LaSb₂As₃ [P6̄m2, #187] / r2SCAN meta-GGA (remark: doubtful) / near-Fermi-level density of states (DOS, window half-width ≈ 0.2 eV): 0.292 states/eV per atom
Tl₂TeCl₆ [Fm3̄m, #225], +2% uniaxial deformation along [001], cell otherwise fixed / DFT-LDA / CBM effective mass: 0.43 m₀
AlBNSb [P3m1, #156], P = 5 GPa / WC / theoretical E_gap: 0.00 eV
antifluorite sodium oxide, +2.4% equibiaxial strain in (110), other strain components zero / PET-OMat-S (machine-learned potential) / strain energy: 5.265 meV atom⁻¹ / avg. in-plane stress (+ = tension): 2.256 GPa
NbW2TaSi5 [Cm] / DFT (PBE) (remark: doubtful: it includes the strain energy of another functional's geometry) / heat of formation: -0.26 eV per atom
CoAg₂Cu [P6̄m2, #187], under biaxial strain of +0.5% in the (0001) plane / r2SCAN meta-GGA / net magnetization: 0.50 Bohr magnetons per atom
rutile TiO2 [P42/mnm] / DFT (PBE) (remark: doubtful: it includes the strain energy of another functional's geometry) / E − E(C2/m): 36.00 meV atom⁻¹
Mg₃Ti₂O₇ [Cmc2₁, #36], under biaxial strain of +2.4% in the (001) plane / mBJ / theoretical smallest valence-to-conduction band gap at the same k-point: 3.882 eV
HfZrMo₂C₄ [C2/m, #12] / DFT (PBEsol) / unit cell dimension a: 10.51 Å / b-axis length: 3.153 Å / lattice constant c: 5.468 Å / density ρ: 9.483 g/cc / mean nearest-neighbor separation: 2.204 Å / cell angle beta (conventional cell): 99.98 °
nickel oxide (NiO) [R3̄m, #166], uniaxial strain ε = +2.4% along [0001] / DFT (PBEsol) / net magnetization: 0.00 Bohr magnetons per atom
HfWO5 [Pmm2], +2% biaxial strain in the (001) plane, other dimensions held / HSE06@PBE / theoretical smallest valence-to-conduction band gap at the same k-point: 1.685 eV
CdSiN2 [R3m], +0.5% biaxial strain in the (0001) plane / DFT-LDA / strain energy: 0.236 meV atom⁻¹ / avg. in-plane stress (+ = tension): 1.405 GPa
polar orthorhombic zirconia / DFT (PBE) / theoretical E_gap: 3.77 eV [observed: ZrO2 (phase not stated): band gap = 5.8 eV (gate oxide)]
ScBN₂ [P6̄m2, #187] / rev-vdW-DF2 / frequency of the lowest Γ-point optical mode (negative values denote imaginary frequencies): -446.2 cm⁻¹
wurtzite GaN [P63mc] / DFT (PBEsol) / bulk modulus: 189 GPa [observed: bulk modulus = 210 GPa (wurtzite, Brillouin scattering)]
zinc-blende InSb [F-43m] / PET-OMat-S (machine-learned potential) / atomic volume: 36.5 Å³ per atom [observed: volume = 33.98 Å³/atom (diffraction)]
Zr₂Pt₃S₂Se₈ [P3̄m1, #164], uniaxial strain ε = +1.2% along [112̄0] / PBE+D3(BJ) / mean transverse strain ε_trans: -0.364 %
Sn3Si2GeO12 [P2], at 5 GPa / r2SCAN meta-GGA / theoretical smallest valence-to-conduction band gap at the same k-point: 2.771 eV
CdHgZnSe₃ [Imm2, #44] / DFT (PBE) / theoretical smallest valence-to-conduction band gap at the same k-point: 0.152 eV
zinc-blende ZnS / MACE-MPA-0 (machine-learned potential) / bulk modulus: 71 GPa [observed: bulk modulus = 77.1 GPa (sphalerite, 298 K, adiabatic, from single-crystal constants)]
ReFe₉ [P6̄m2, #187] / DFT-LDA / density ρ: 11.23 g/cc / mean nearest-neighbor separation: 2.366 Å / unit cell dimension a: 2.475 Å / lattice constant c: 19.20 Å / ⟨dNN⟩ (Fe site, 12-fold coordination): 2.426 Å
LuTlPI [R3m, #160] / PBE+D3 / hole effective mass mh* harmonically averaged over directions: 0.459 m₀
Sr₂FeNiO₆ [Fm3̄m, #225] / PET-OMat-S (machine-learned potential) / Hill shear modulus: 66.34 GPa / Young's modulus E in the Hill approximation: 167.9 GPa / c11: 214.8 GPa / c12: 71.86 GPa / c44: 63.12 GPa / VRH Poisson's ratio: 0.266
Sn₂GeSiO₆ [R3, #146] / WC (remark: doubtful: it includes the strain energy of another functional's geometry) / heat of formation: -1.88 eV per atom